- triclinic CaWMoO7 (P-1): r²SCAN volume 15.0 Å³ per atom
- RuReO4 (P2/c): r²SCAN volume 10.3 Å³ per atom
- GdFeTiO5 (Pbam): r²SCAN+U net magnetic moment 0.00 μB per atom
- cubic hydridosilsesquioxane (I2_13): GGA-PBE formation energy -1.77 eV per atom
- orthorhombic LuY2Rh3Pb3 (Amm2): r²SCAN formation energy -0.73 eV per atom
- rhombohedral Ta2Zn3Al (R-3m): r²SCAN density 10.98 g/cm³, cohesive energy 4.24 eV/atom, states at Fermi level 0.383 per eV per atom
- triclinic trichromium tetroxide (P-1): r²SCAN+U volume 10.8 Å³ per atom
- KTl3Br4 (Pm-3m): r²SCAN+rVV10 volume 35.7 Å³ per atom
- rhombohedral Li7Rh6In3 (R-3m), species: Li: r²SCAN mass that the first step takes up as Li 1.4 %
- Fe(OH)Cl (I-4): r²SCAN density 3.12 g/cm³, energy above competing phases 81 meV/atom, cohesive energy 3.88 eV/atom
- monoclinic lead selenohypodiphosphate (P2_1/c): HSE calculated least direct gap 2.42 eV
- tetragonal CaSc2Si2 (I4/mmm): r²SCAN formation energy -0.55 eV per atom
- orthorhombic silicon ditelluride (C222): rev-vdW-DF2 density 4.63 g/cm³ [measured: SiTe2 (phase not stated): density = 4.39 g/cm³]
- rhombohedral Na2Au9Zn8 (R-3m): r²SCAN net magnetic moment 0.00 μB per atom
- monoclinic Eu(PF6)F (Cm): r²SCAN+rVV10 volume 13.0 Å³ per atom
- rhombohedral V2FeB7 (R-3m): r²SCAN density 5.10 g/cm³, energy above competing phases 26 meV/atom, cohesive energy 6.23 eV/atom, states at Fermi level 0.28 per eV per atom
- perovskite-type Sc3InB: r²SCAN formation energy -0.49 eV per atom
- tetragonal CsAu2As (P4/nmm): r²SCAN density 8.14 g/cm³, energy above competing phases 21 meV/atom, cohesive energy 3.03 eV/atom
- hexagonal UPtGe (P6_3/mmc): r²SCAN largest atomic moment 2.36 μB, magnetisation 0.00 T, size of the spin polarisation at Fermi level 0.0 %, lead of parallel spins over the best other order -29 meV per magnetic atom
- rhombohedral CuVO2 (R-3m): r²SCAN largest atomic moment 1.47 μB, magnetisation 0.00 T, lead of parallel spins over the best other order -48 meV per magnetic atom
- orthorhombic PbLuAuSe3 (Cmc2_1): rev-vdW-DF2 density 8.54 g/cm³, energy above competing phases 53 meV/atom
- orthorhombic PbHgF4 (Fddd): r²SCAN net magnetic moment 0.00 μB per atom
- trigonal LiNbN2 (P3m1): PBEsol, harmonic lowest optical phonon at Γ (negative if imaginary) by PBEsol 108 cm⁻¹, highest phonon at Γ without the LO shift by PBEsol 668 cm⁻¹, lowest phonon among the waves that double the cell (negative if imaginary) by PBEsol -76 cm⁻¹, most imaginary phonon (negative, or 0 if there is none) by PBEsol -76 cm⁻¹, top of the phonon spectrum by PBEsol 727 cm⁻¹
- hexagonal K3Au5 (P6_3/mmc): r²SCAN volume 25.4 Å³ per atom
- orthorhombic LiCu3S2 (Ibam): r²SCAN+rVV10 net magnetic moment 0.00 μB per atom
- Fe3O4 (I41/amd): r²SCAN+U energy above competing phases 16 meV/atom
- cubic Rb3LuCl6 (Fm-3m): GGA-PBE volume 37.0 Å³ per atom
- monoclinic La3OsI3 (P2_1/m): r²SCAN+rVV10 formation energy -1.23 eV per atom
- NdAlO3 (R-3c): r²SCAN volume 10.6 Å³ per atom [measured: volume = 10.69 Å³/atom (diffraction)]
- monoclinic AgMnVO4 (Pc): r²SCAN formation energy -1.90 eV per atom
- tetragonal CsReCl4 (P4/mmm): HSE calculated least direct gap 2.83 eV
- TlAl2SbO6 (P-3): r²SCAN+rVV10 shear modulus 36 GPa, Young's modulus 88 GPa